{"compound": "Be2SeS", "space_group": "P-4m2", "method": "r2SCAN+rVV10", "volume [Å³/atom]": 15.7}
{"compound": "orthorhombic Cu1 Ga1 Hg3 Te5", "space_group": "C222₁, orthorhombic", "method": "r2SCAN+rVV10", "volume [Å³/atom]": 31.4}
{"compound": "calcium-ferrite-type CaGa₂O₄", "method": "r2SCAN0", "volume [Å³/atom]": 10.1, "lab value": "CaGa2O4 (P21/c): volume 13.29 Å³/atom (diffraction)"}
{"compound": "TcF4", "space_group": "I4/mmm", "method": "optB86b-vdW", "volume [Å³/atom]": 12.4}
{"compound": "rhombohedral Ca2 Cu6 Mg2 Zn9", "space_group": "R3̄m, rhombohedral", "method": "DFT-r2SCAN", "volume [Å³/atom]": 15.4}
{"compound": "monoclinic Hf1 N4 Sn1 Zn2", "space_group": "Pc, monoclinic", "method": "DFT-PBEsol", "volume [Å³/atom]": 13.3}
{"compound": "tetragonal ordered Mg₀.₅Zn₀.₅O", "space_group": "P4̄m2, tetragonal", "method": "DFT-r2SCAN", "volume [Å³/atom]": 11.8}
{"compound": "fluorite-type CoSi2", "space_group": "Fm-3m", "method": "DFT-r2SCAN", "volume [Å³/atom]": 12.5, "lab value": "volume 12.87 Å³/atom (diffraction)"}
{"compound": "tetragonal Be1 Fe1 Ge1", "space_group": "I4mm, tetragonal", "method": "DFT-r2SCAN", "volume [Å³/atom]": 10.5}
{"compound": "CaTa2O6", "space_group": "P42/mnm", "method": "DFT-r2SCAN", "volume [Å³/atom]": 12.6, "lab value": "CaTa2O6 (Pnma): volume 12.41 Å³/atom (diffraction)"}
{"compound": "hexagonal B1 Be1 Hf1", "space_group": "P6̄m2, hexagonal", "method": "DFT-r2SCAN", "volume [Å³/atom]": 11.2}
{"compound": "delafossite CuInO₂", "method": "DFT-HSE06", "volume [Å³/atom]": 13.7, "lab value": "volume 13.60 Å³/atom (diffraction)"}
{"compound": "WRhPd", "space_group": "Imm2", "method": "DFT-r2SCAN", "volume [Å³/atom]": 14.6}
{"compound": "hexagonal Au2 Sb1 Sn1", "space_group": "P6̄m2, hexagonal", "method": "DFT-r2SCAN", "volume [Å³/atom]": 23.5}
{"compound": "trigonal B1 Be1 Mg1 N1", "space_group": "P3̄m1, trigonal", "method": "DFT-r2SCAN", "volume [Å³/atom]": 8.3}
{"compound": "orthorhombic As2 Cs2 In1 Na1", "space_group": "Ibam, orthorhombic", "method": "r2SCAN+rVV10", "volume [Å³/atom]": 32.7}
{"compound": "Ga4AsN5", "space_group": "Pm", "system": "no spin", "method": "r2SCAN+rVV10", "volume [Å³/atom]": 12.2}
{"compound": "rhombohedral Gd3 N1 O3", "space_group": "R3m, rhombohedral", "method": "DFT-r2SCAN", "volume [Å³/atom]": 14.7}
{"compound": "RuIr2", "space_group": "Pnma", "method": "DFT-HSE06", "volume [Å³/atom]": 13.7}
{"compound": "trigonal Cl3 Zr2", "space_group": "P3̄m1, trigonal", "method": "r2SCAN+rVV10", "volume [Å³/atom]": 21.9}
{"compound": "monoclinic Mg1 Pb4 Se5", "space_group": "C2/m, monoclinic", "method": "r2SCAN+rVV10", "volume [Å³/atom]": 27.3}
{"compound": "SrYAlTiO6", "space_group": "R3", "method": "DFT-r2SCAN", "volume [Å³/atom]": 11.0}
{"compound": "monoclinic La2 O10 Se3", "space_group": "C2/c, monoclinic", "method": "DFT-r2SCAN", "volume [Å³/atom]": 14.9}
{"compound": "Sc7Ni2Ga", "space_group": "Pmmn", "method": "DFT-r2SCAN", "volume [Å³/atom]": 19.9}
{"compound": "tetragonal Bi2 La5 O6", "space_group": "I4/mmm, tetragonal", "method": "DFT-r2SCAN", "volume [Å³/atom]": 22.9}
{"compound": "hexagonal Ce1 Se6 Ta3", "space_group": "P6₃22, hexagonal", "method": "DFT-r2SCAN", "volume [Å³/atom]": 23.9}
{"compound": "La3Ni2O7", "space_group": "P21/m", "method": "r2SCAN+U", "volume [Å³/atom]": 12.7, "lab value": "La3Ni2O7 (Cmcm): volume 12.56 Å³/atom (diffraction)"}
{"compound": "orthorhombic Ga1 Na3 P2", "space_group": "Ibam, orthorhombic", "method": "r2SCAN+rVV10", "volume [Å³/atom]": 22.2}
{"compound": "trigonal Co1 Hf2 Mg1 Ni2 Sb3", "space_group": "P3m1, trigonal", "method": "DFT-r2SCAN", "volume [Å³/atom]": 18.4}
{"compound": "SnC2", "space_group": "Pa-3", "method": "DFT-r2SCAN", "volume [Å³/atom]": 13.2}
{"compound": "orthorhombic B1 F7 S1", "space_group": "P2₁2₁2₁, orthorhombic", "method": "rev-vdW-DF2", "volume [Å³/atom]": 15.7, "lab value": "B1 F7 S1 (Pnma): volume 13.77 Å³/atom (diffraction)"}
{"compound": "half-Heusler LiInGe", "space_group": "F4̄3m, cubic", "method": "DFT-r2SCAN", "volume [Å³/atom]": 21.0}